Computed values

ordered Pb₃I₃.₅Br₃.₅ (space group C2/m) / r2SCAN+rVV10 / density 6.27 g/cm³ / cohesive energy 2.74 eV/atom
AuScO₂ (space group R3̄m) / HSE / magnetic moment 0.0 μB/atom
LaPt₂B (space group P6₂22), (112̄1) face / r²SCAN / surface energy 1.3 J/m2
ThP₂ (space group P2₁/m) / r2SCAN+rVV10 / density 7.36 g/cm³ / cohesive energy 5.72 eV/atom / states at Fermi level 0.186 per eV per atom
YSiCl₅ (space group C2/m) / r2SCAN+D4 / volume 31 Å³/atom
ZnPdCl₄ (space group C2/c) / HSE / calculated band gap 3.1 eV
Sn3O4 (space group P21/c) / r²SCAN / volume 17 Å³/atom
Mg₃(BO₃)₂ (space group R3̄c) / r²SCAN / volume 9 Å³/atom [experimental value: Mg3(BO3)2 (Pnnm): volume 9.29 Å³/atom (diffraction)]
K₂Cu₃Se₃ (space group P4/nmm) / GGA-PBE / formation energy -0.5 eV/atom
BaSr₂Pt₃ (space group P6̄2m) / r2SCAN+rVV10 / density 8.88 g/cm³ / energy above competing phases 9 meV/atom / cohesive energy 4.92 eV/atom / states at Fermi level 0.25 per eV per atom
LiCuTe (space group P63mc) / r2SCAN+rVV10 / volume 19 Å³/atom
K-doped SnO (10^17 cm⁻³) grown at 400 °C with an anion share of 1 / r2SCAN (remark: in holes, at the solubility limit) / log10 of the doping limit per cm³ 19.35
10 µm thick, 2×10¹⁶ cm⁻³ doped wurtzite SiC drift region / GGA-PBEsol / energy above the binaries 0.6 meV per atom
r-BS / HSE / calculated band gap 3.3 eV [experimental value: band gap 3.1 eV (rhombohedral layered r-BS, powder, 300 K, UV-visible absorption spectroscopy)]
KCoS₂ (space group P4/nmm) / GGA-PBE / formation energy -0.6 eV/atom
TlVO₃·H₂O (space group P2₁) / r²SCAN / magnetic moment 0.0 μB/atom